First-principles data

When ordered Sn0.5Si2.5Ge2C [Cm] (+0.8% uniaxial strain along [100]) is calculated with DFT (LDA), the average volume per atom is 17.5 Å³ per atom.

When LiVH4 [I41md] is calculated with DFT-PBE (remark: not the ground state; doubtful: it includes the strain energy of another functional's geometry), the ΔHf is 0.03 eV atom⁻¹.

When SrTaO3 [Pm-3m] (on the lattice of BaTaO3) is calculated with MACE-MPA-0 (machine-learned potential), the compression modulus is 138 GPa.

Experiment gives unstrained InPO4 (Cmcm) a volume of 11.75 Å³/atom (diffraction). When InPO4 [Pnma] (+2.4% uniaxial strain along [010]) is calculated with PET-OMAD-S (machine-learned potential), the average volume per atom is 12.6 Å³ per atom.